Simulation summary

With PET-OMat-S (machine-learned potential), we obtain for Ga4P3As in Pmm2 a heat of formation of -0.39 eV per atom.
Experiment gives ZnGa2Se4 (defective stannite, I-42m) a band gap of 2.44 eV (single crystal, 0 K, temperature-dependent optical absorption). Calculations on ZnGa2Se4 in P-42m with HSE06 yield a theoretical band gap of 2.15 eV.
Calculations on orthorhombic In<sub>5</sub>NP<sub>3</sub>As in Imm2, No. 44 with GFN1-xTB (tight binding) (remark: without LO-TO splitting) yield a highest phonon wavenumber at q = 0 (without LO–TO splitting) of 385 1/cm.
With PET-OMat-S (machine-learned potential), we obtain for HfTiV4 in F-43m a frequency of the lowest Γ-point optical mode (negative values denote imaginary frequencies) of 70.54 1/cm.
With PET-OMAD-S (machine-learned potential), we obtain for tetragonal Mg<sub>2</sub>AuAg in P4/mmm, No. 123 a heat of formation of -0.43 eV per atom.
With r2SCANh, we obtain for triclinic Mg<sub>5</sub>CdS<sub>2</sub>Se<sub>2</sub>Te<sub>2</sub> in P1, No. 1 a theoretical E<sub>g</sub>^dir of 2.861 eV.
Calculations on PNO2F6 in C2/m with optB88-vdW yield a heat of formation of -1.96 eV per atom.
Calculations on tetragonal HfSnO<sub>4</sub> in I-4m2, No. 119 (+1.6% biaxial strain parallel to (110)) with vdW-DF3-opt2 yield a total energy per atom referenced to zero strain of 3.690 meV atom⁻¹ and an average in-plane normal stress (+ tensile, − compressive) of 2.667 GPa.
With r2SCAN, we obtain for BaPdAgIn in R3m a V/N of 27.4 Å³/atom.
With MACE-MPA-0 (machine-learned potential), we obtain for cubic BaCaY<sub>4</sub>O<sub>8</sub> in F-43m, No. 216 a compression modulus of 107 GPa.
Calculations on tetragonal LaCoSb<sub>2</sub> in P4/nmm, No. 129 with r2SCAN yield a total magnetic moment per atom of 0.31 μB per atom.
Measurements on unstrained CaMoO4 (I41/a) find a volume of 12.98 Å³/atom (diffraction). With r2SCAN, we obtain for scheelite-type CaMoO4 in I41/a (+3% biaxial strain in the (110) plane) a V/N of 13.5 Å³/atom.
With r2SCAN, we obtain for rhombohedral silver aluminum sulfide (AgAlS<sub>2</sub>) in R-3m, No. 166 (+1% biaxial strain parallel to (0001)) a total energy per atom referenced to zero strain of 1.689 meV atom⁻¹ and an average in-plane normal stress (+ tensile, − compressive) of 1.430 GPa.
Calculations on L12 Pd<sub>3</sub>Sn with r2SCAN yield a compression modulus of 168 GPa.
Calculations on InGaAl2Sb4 in I-4 with LDA yield a conduction-band effective mass of 0.03 m0.
With revTPSS, we obtain for SO2Cl2 in Fdd2 (at 2 GPa) a theoretical band gap of 4.15 eV.